Calculated properties

PBEsol run on ErOs2 in Fd-3m finished: density ρ = 17.54 g/cc, average nearest-neighbor distance ⟨dNN⟩ = 2.788 angstrom, a = 7.457 angstrom, mean Er-site bond distance (CN = 16) = 3.126 angstrom
PBEsol run on Li2CdSn in F-43m finished: density ρ = 5.403 g/cc, average nearest-neighbor distance ⟨dNN⟩ = 2.903 angstrom, a = 6.703 angstrom, mean Cd-site bond distance (CN = 8) = 2.903 angstrom; vs expt.: a = 6.727 Å (experimental value quoted from Pobitschka and Schuster)
r²SCAN run on P3Se2S2 in C2/m finished: density ρ = 3.299 g/cc, average nearest-neighbor distance ⟨dNN⟩ = 2.283 angstrom, a = 14.66 angstrom, cell parameter along the b axis = 3.489 angstrom, lattice parameter c = 6.455 angstrom, β (conventional cell) = 106.1 deg
r²SCAN run on Au7Ag in Fm-3m finished: density ρ = 17.64 g/cc, average nearest-neighbor distance ⟨dNN⟩ = 2.914 angstrom, a = 8.241 angstrom, mean Au-site bond distance (CN = 12) = 2.914 angstrom
PBEsol run on Pt3Ag2Cu2 in C2/m finished: density ρ = 15.22 g/cc, average nearest-neighbor distance ⟨dNN⟩ = 2.632 angstrom, a = 8.815 angstrom, cell parameter along the b axis = 3.897 angstrom, lattice parameter c = 5.920 angstrom, β (conventional cell) = 95.39 deg
HSE06 run on ordered MgSe0.5Te0.5 in Cm, ordered Cm structure finished: density ρ = 3.559 g/cc, average nearest-neighbor distance ⟨dNN⟩ = 2.642 angstrom, a = 14.23 angstrom, cell parameter along the b axis = 8.781 angstrom, lattice parameter c = 10.43 angstrom, β (conventional cell) = 133.0 deg
r²SCAN run on CaGa2Te4 in Cccm finished: density ρ = 5.117 g/cc, average nearest-neighbor distance ⟨dNN⟩ = 2.740 angstrom, a = 6.761 angstrom, cell parameter along the b axis = 11.49 angstrom, lattice parameter c = 11.53 angstrom, mean Ca-site bond distance (CN = 8) = 3.413 angstrom
PBEsol run on Ag6SbPS6 in R3 finished: density ρ = 5.652 g/cc, average nearest-neighbor distance ⟨dNN⟩ = 2.357 angstrom, a = 10.76 angstrom, lattice parameter c = 8.723 angstrom, mean Sb-site bond distance (CN = 3) = 2.486 angstrom
PBEsol run on Ru5CoNi2 in I4/mmm finished: density ρ = 11.49 g/cc, average nearest-neighbor distance ⟨dNN⟩ = 2.590 angstrom, a = 5.191 angstrom, lattice parameter c = 7.308 angstrom, mean Ru-site bond distance (CN = 12) = 2.592 angstrom
r²SCAN run on Hf3GeO in Cmcm finished: density ρ = 12.95 g/cc, average nearest-neighbor distance ⟨dNN⟩ = 2.357 angstrom, a = 3.467 angstrom, cell parameter along the b axis = 10.97 angstrom, lattice parameter c = 8.412 angstrom, mean Hf-site bond distance (CN = 2) = 2.300 angstrom
HSE06+D3 run on Y2CBrCl in Cm, ordered Cm structure finished: density ρ = 4.388 g/cc, average nearest-neighbor distance ⟨dNN⟩ = 2.635 angstrom, a = 6.434 angstrom, cell parameter along the b axis = 11.14 angstrom, lattice parameter c = 9.933 angstrom, β (conventional cell) = 103.3 deg
r²SCAN run on Sc2Zn5Pb in Amm2 finished: density ρ = 7.162 g/cc, average nearest-neighbor distance ⟨dNN⟩ = 2.690 angstrom, a = 4.231 angstrom, cell parameter along the b axis = 5.774 angstrom, lattice parameter c = 11.85 angstrom, mean Pb-site bond distance (CN = 12) = 3.047 angstrom
PBEsol run on Co5CuAg6 in Cmmm finished: density ρ = 10.06 g/cc, average nearest-neighbor distance ⟨dNN⟩ = 2.576 angstrom, a = 3.770 angstrom, cell parameter along the b axis = 11.26 angstrom, lattice parameter c = 7.824 angstrom, mean Ag-site bond distance (CN = 14) = 2.848 angstrom
HSE06 run on ZnGeP2 in Pmm2 finished: density ρ = 4.146 g/cc, average nearest-neighbor distance ⟨dNN⟩ = 2.352 angstrom; vs expt.: ZnGeP2 (chalcopyrite, I-42d): density 4.17 g/cm³
HSE06 run on PbZrO3 in R-3c finished: density ρ = 8.172 g/cc, average nearest-neighbor distance ⟨dNN⟩ = 2.189 angstrom, a = 5.851 angstrom, lattice parameter c = 14.25 angstrom, mean Pb-site bond distance (CN = 3) = 2.553 angstrom; vs expt.: PbZrO3 (Pbam): density 8.3 g/cm³
PBEsol run on WTlF6 in R-3 finished: density ρ = 4.262 g/cc, average nearest-neighbor distance ⟨dNN⟩ = 2.010 angstrom, a = 6.471 angstrom, mean W-site bond distance (CN = 6) = 1.898 angstrom
r²SCAN run on Ba3SnTe3S in Cm finished: density ρ = 5.030 g/cc, average nearest-neighbor distance ⟨dNN⟩ = 3.201 angstrom, a = 31.19 angstrom, cell parameter along the b axis = 4.799 angstrom, lattice parameter c = 8.369 angstrom, β (conventional cell) = 94.61 deg
PBEsol run on HgCdZn5O7 in R3m finished: density ρ = 6.824 g/cc, average nearest-neighbor distance ⟨dNN⟩ = 2.002 angstrom, a = 3.285 angstrom, lattice parameter c = 58.74 angstrom, mean Hg-site bond distance (CN = 4) = 2.235 angstrom
PBEsol run on MnIrCoSn in F-43m, uniaxially strained by +1% along [110] finished: density ρ = 12.34 g/cc, average nearest-neighbor distance ⟨dNN⟩ = 2.638 angstrom, shortest Mn–X distance (X in the first shell) = 2.636 angstrom, d_max from Mn to its first coordination shell = 2.660 angstrom, mean ε_trans = -0.339 %
PBEsol run on RuPt in Pmma finished: density ρ = 17.32 g/cc, average nearest-neighbor distance ⟨dNN⟩ = 2.685 angstrom, a = 4.407 angstrom, cell parameter along the b axis = 2.730 angstrom, lattice parameter c = 4.720 angstrom, mean Ru-site bond distance (CN = 12) = 2.715 angstrom
r²SCAN run on Ru2RhNi2Co5 in R-3m finished: density ρ = 9.732 g/cc, average nearest-neighbor distance ⟨dNN⟩ = 2.451 angstrom, a = 4.109 angstrom, lattice parameter c = 25.11 angstrom, first-shell ⟨d⟩ at the Co site = 2.665 angstrom
PBEsol run on CrS in P63/mmc (remark: not the ground state) finished: density ρ = 5.213 g/cc, average nearest-neighbor distance ⟨dNN⟩ = 2.374 angstrom, a = 3.355 angstrom, lattice parameter c = 5.494 angstrom, mean S-site bond distance (CN = 6) = 2.374 angstrom; vs expt.: density 4.85 g/cm³ (hexagonal), a = 3.448, c = 5.754 Å (diffraction)
r²SCAN run on Mn4NiIn5 in P4/mmm finished: density ρ = 7.914 g/cc, average nearest-neighbor distance ⟨dNN⟩ = 2.866 angstrom, a = 3.045 angstrom, lattice parameter c = 19.29 angstrom, mean In-site bond distance (CN = 12) = 2.944 angstrom
rVV10 run on Cr2OTeI2 in Pmmn, at 1 GPa finished: density ρ = 5.928 g/cc, average nearest-neighbor distance ⟨dNN⟩ = 2.522 angstrom, mean I-site bond distance (CN = 2) = 3.258 angstrom
PBEsol run on ZnPbHg6Te8 in Pm finished: density ρ = 7.425 g/cc, average nearest-neighbor distance ⟨dNN⟩ = 2.779 angstrom, a = 7.546 angstrom, cell parameter along the b axis = 9.238 angstrom, lattice parameter c = 8.011 angstrom, β (conventional cell) = 90.43 deg
r²SCAN run on Y2Ni3SnGe4 in P-4m2 finished: density ρ = 7.350 g/cc, average nearest-neighbor distance ⟨dNN⟩ = 2.534 angstrom, a = 4.062 angstrom, lattice parameter c = 10.45 angstrom, mean Sn-site bond distance (CN = 8) = 2.763 angstrom
PBEsol run on Nb7Mn in I4/mmm finished: density ρ = 8.844 g/cc, average nearest-neighbor distance ⟨dNN⟩ = 2.764 angstrom, a = 4.530 angstrom, lattice parameter c = 12.91 angstrom, mean Mn-site bond distance (CN = 8) = 2.747 angstrom
PBEsol run on Sc3Co4Zn in R-3m finished: density ρ = 6.656 g/cc, average nearest-neighbor distance ⟨dNN⟩ = 2.528 angstrom, a = 4.257 angstrom, lattice parameter c = 20.80 angstrom, first-shell ⟨d⟩ at the Co site = 2.717 angstrom
r²SCAN run on PbSi4C4Sn in Cm finished: density ρ = 5.858 g/cc, average nearest-neighbor distance ⟨dNN⟩ = 2.005 angstrom, a = 11.32 angstrom, cell parameter along the b axis = 3.259 angstrom, lattice parameter c = 8.387 angstrom, β (conventional cell) = 117.0 deg
r²SCAN run on Rb2LiCdF6 in Fm-3m, (001) plane strained biaxially by -0.5% finished: density ρ = 4.561 g/cc, average nearest-neighbor distance ⟨dNN⟩ = 2.233 angstrom, shortest Rb–X distance (X in the first shell) = 2.954 angstrom, d_max from Rb to its first coordination shell = 2.969 angstrom, out-of-plane strain ε⊥ for the (001) orientation = 0.503 %
r²SCAN run on LiNbCoAl in P-43m finished: density ρ = 5.741 g/cc, average nearest-neighbor distance ⟨dNN⟩ = 2.547 angstrom, a = 5.990 angstrom
PBEsol run on CoIrCuZn in F-43m finished: density ρ = 12.73 g/cc, average nearest-neighbor distance ⟨dNN⟩ = 2.525 angstrom, a = 5.832 angstrom, mean Co-site bond distance (CN = 8) = 2.525 angstrom